Simulation summary

Within LDA, the (100) GaIn₂P₃ surface (No. 44) (4.0 Å film) is found to have an IP of 5.6 eV.

Within HSE06+D3(BJ), the (100) O₄TiZr surface (No. 31) (3.9 Å film) is found to have an IP of 8.7 eV.

Within HSE06, a neutral vacant Te site (Va_Te) (6-fold site) in a sheet of Bi₂Te₃ (35-atom cell) is found to have an IP of 4.8 eV.

A sheet of Sc4SeS5 was studied in HSEsol (remark: doubtful), where its IP equals 7.2 eV.

Within HSE06@PBE, an isolated sheet of 3R-S₂W (No. 160) (1 layer) (remark: doubtful: the step to a band edge, which was taken from another method's bands, may not hold here) is found to have an IP of 5.9 eV. Experiment gives S2W (R3m) an ionisation energy of 5.74 eV (film, 1 layer).

Within PBE, an isolated sheet of MoS₂Se₃TeW₂ (remark: doubtful) is found to have an IP of 5.4 eV.

An isolated sheet of GeIPSn was studied in LDA, where its IP equals 5.4 eV.

The (010) surface of GaAl2P2As (Imm2) (11.7 Å film) was studied in PBEsol, where its IP equals 5.3 eV.

A sheet of MoS2 was studied in PBEsol, where its IP equals 6.0 eV.

Within LAK, a thin (110)-oriented layer of As₂GeZn (about 8 Å thick) is found to have an IP of 5.1 eV.

Within rSCAN, a thin (010)-oriented layer of GaInN₂ (about 12 Å thick (on the ordered crystal's own axes), with Y for the outermost In) is found to have an IP of 3.1 eV.

A sheet of BiSbSe3 (R3m) (1 layer) was studied in r²SCAN+rVV10 (remark: doubtful), where its IP equals 5.9 eV.

the (001) rutile HfO₂ surface (8.1 Å film) was studied in HSE06@PBE, where its IP equals 6.5 eV.

The (100) surface of HfZrO4 (Cmmm) (10.2 Å film) was studied in r²SCAN, where its IP equals 7.3 eV.

An isolated sheet of BiCl₄Li (No. 12) (2 layers) was studied in PBE+D3(BJ), where its IP equals 7.4 eV.

Within PBE, the (0001) β-Ge₃N₄ surface (4.6 Å film) is found to have an IP of 6.1 eV.